defect chalcopyrite CdGa2Te4 in I-4, #82, +2% biaxial strain in the (100) plane by PW91 => electron effective mass 0.11 m_0
HfS2 in P6_3mc, #186 by r2SCAN+D3(BJ) => mh* (harmonic average over directions) 0.810 m_0
CsGeBrI2 in Cm, #8 by DFT (PBE) (remark: without LO-TO splitting) => maximum zone-center phonon frequency (no LO-TO splitting) 181 cm⁻¹
TaNbNi2Si4 in Pmmm, #47, at 2.5 GPa by DFT (PBEsol) => near-Fermi-level density of states (DOS, window half-width ≈ 0.2 eV) 0.303 states/eV per atom
MgSiP2 in Pna2_1, #33 by DFT (PBEsol) => lowest zone-centre optic mode frequency (negative when imaginary) 85.54 cm⁻¹, mean clamped-ion dielectric constant 8.830, long-wavelength refractive index n∞ averaged over polarisation directions 2.971; vs experiment: MgSiP2 (I-42d): electronic permittivity 7.622 (single crystal, along c, ellipsometry)
cubic perovskite RbZnF3 in Pm-3m, #221, +0.5% biaxial strain in the (111) plane by SevenNet-l3i5 (machine-learned potential) => E_strain 0.289 meV/atom, mean in-plane normal stress in the tension-positive convention 0.627 GPa
Fe4Co in Fmmm, +3% uniaxial strain along [100], other dimensions held by DFT (PBEsol) => mean NN distance 2.437 Å, shortest Co–neighbor distance in the first coordination shell 2.433 Å, first-shell Co bond distance (max.) 2.443 Å
CoAgZn2 in P4/mmm, -1% biaxial strain in the (001) plane by r2SCAN meta-GGA (remark: doubtful) => near-Fermi-level density of states (DOS, window half-width ≈ 0.2 eV) 0.512 states/eV per atom